Calculated properties

orthorhombic ordered InP<sub>0.25</sub>As<sub>0.75</sub> (Pmm2, #25), (001) in-plane biaxial strain of +1.2% | GFN1-xTB (tight binding) | volume: 27.8 Å³ per atom
rhombohedral Ru<sub>3</sub>Co<sub>2</sub>Ga<sub>5</sub> intermetallic (R-3m, #166), (0001) in-plane biaxial strain of -1.5% | PBE | volume: 13.0 Å³ per atom
ErNi₂Si₂ (I4/mmm), ε_biax = +3% in the (100) plane | CHGNet 0.3.0 (machine-learned potential) | volume: 15.0 Å³ per atom; vs measured: unstrained ErNi2Si2 (I4/mmm): volume = 14.84 Å³/atom (295 K, diffraction)
tetragonal indium gallium antimonide In<sub>2</sub>GaSb<sub>3</sub> (I-4m2, #119) | LDA | volume: 31.2 Å³ per atom
hcp iridium (P6<sub>3</sub>/mmc, #194) | MEAM (force field) | volume: 14.2 Å³ per atom; vs measured: Ir (Fm-3m): volume = 14.15 Å³/atom (diffraction)
In2AlP2Sb (Imm2), -3% biaxial strain in the (001) plane | MACE-MPA-0 (machine-learned potential) | volume: 26.7 Å³ per atom
orthorhombic strontium calcium titanium oxide SrCaTi<sub>2</sub>O<sub>6</sub> (Cmcm, #63), (001) in-plane biaxial strain of -1% | CHGNet 0.3.0+D3(BJ) (machine-learned potential) | volume: 11.5 Å³ per atom
tetragonal TaSbO<sub>5</sub> (I4mm, #107) | SevenNet-0 (machine-learned potential) | volume: 18.9 Å³ per atom
orthorhombic tantalum vanadium nitride Ta<sub>2</sub>VN<sub>3</sub> (Immm, #71) | MACE-MPA-0 (machine-learned potential) (remark: doubtful: it relaxed to a cell whose proportions differ from the given one's by over 8%) | volume: 10.2 Å³ per atom
KCrO2 (C2/m) | PET-OMat-S (machine-learned potential) | volume: 12.7 Å³ per atom; vs measured: KCrO2 (R-3m): volume = 11.97 Å³/atom (diffraction)
tetragonal MgO<sub>2</sub> (magnesium peroxide) (I4<sub>1</sub>/amd, #141) | PBE | volume: 12.8 Å³ per atom
tetragonal CuGeO<sub>2</sub> (P4/nmm, #129), under 5 GPa | LDA | volume: 13.0 Å³ per atom
triclinic potassium lead oxide K<sub>4</sub>PbO<sub>4</sub> (P-1, #2) | r²SCAN | volume: 20.9 Å³ per atom; vs measured: volume = 20.79 Å³/atom (diffraction)
rhombohedral indium gallium aluminum oxide InGa<sub>2</sub>AlO<sub>6</sub> (R3, #146), R3 configuration, 46% heteroatomic pairs | PBEsol | volume: 10.1 Å³ per atom
orthorhombic Mn<sub>3</sub>Fe<sub>3</sub>Ga<sub>2</sub> intermetallic (Amm2, #38), (010) in-plane biaxial strain of -1.5% | SevenNet-0 (machine-learned potential) | volume: 11.8 Å³ per atom
C15 LaIr<sub>2</sub>, (001) in-plane biaxial strain of -1.5% | PET-OMAD-S (machine-learned potential) | volume: 18.5 Å³ per atom; vs measured: unstrained LaIr2 (Fd-3m): volume = 18.92 Å³/atom (diffraction)